First-principles data

formula	space group	system	expt.	method	remark	result
cinnabar-type HgTe	-	-	HgTe (phase not stated): band gap = 0.0 eV (zero-gap material)	HSE06@PBE	-	computed energy gap 0.70 eV
cubic TiSiO4	F-43m	-	-	HSE	-	computed energy gap 5.81 eV
orthorhombic InGaTeSe	Ima2	uniaxial [100] strain of +2%, laterally clamped	-	r²SCAN	-	average nearest-neighbor distance 2.718 Å; minimum first-shell distance around In 3.326 Å; longest center-to-vertex distance in the In coordination polyhedron 3.618 Å
monoclinic Mo2O3S3	C2/m	at a pressure of 7.5 GPa	-	GGA-PBEsol	-	unit-cell edge length a 8.322 Å; length of lattice vector b 9.163 Å; lattice parameter c 3.712 Å; density ρ 3.943 g cm⁻³; average nearest-neighbor distance 2.021 Å; minimum first-shell distance around O 1.851 Å
tetragonal CuSnO2	P4mm	-	-	PBE+D3(BJ)	-	lowest zone-center optical phonon frequency (negative if imaginary) 149.0 cm^-1
monoclinic NaLiTiCoO4	Cm	applied [001]–[010] shear of +4.5%	-	PW91	-	net magnetization 0.38 μ_B/atom
tetragonal La2FeCoSi2	P-4m2	-0.75% equibiaxial strain in (001)	-	LDA	doubtful: the average over energy may be far from the value at the Fermi level itself, and can even change the other way	density of electronic states g(E) within roughly 0.2 eV on either side of the Fermi level 0.474 states/eV per atom
mu-Nb7Co6	-	+1.5% equibiaxial strain in (0001)	-	RPBE	-	computed energy gap 0.00 eV
orthorhombic Mg2PbSnS4	Cmmm	-	-	r²SCAN	-	ΔHf -0.96 eV per atom
KCu3O2	R-3m	-	-	GGA-PBEsol	-	conduction-band effective mass 1.42 mₑ
rhombohedral IrCoSi4	R-3m	-	-	PET-OMat-S (machine-learned potential)	-	lowest zone-center optical phonon frequency (negative if imaginary) 102.2 cm^-1
Ni	-	-	volume = 10.94 Å³/atom (293 K, diffraction)	r²SCAN	-	average volume per atom 10.5 Å³/atom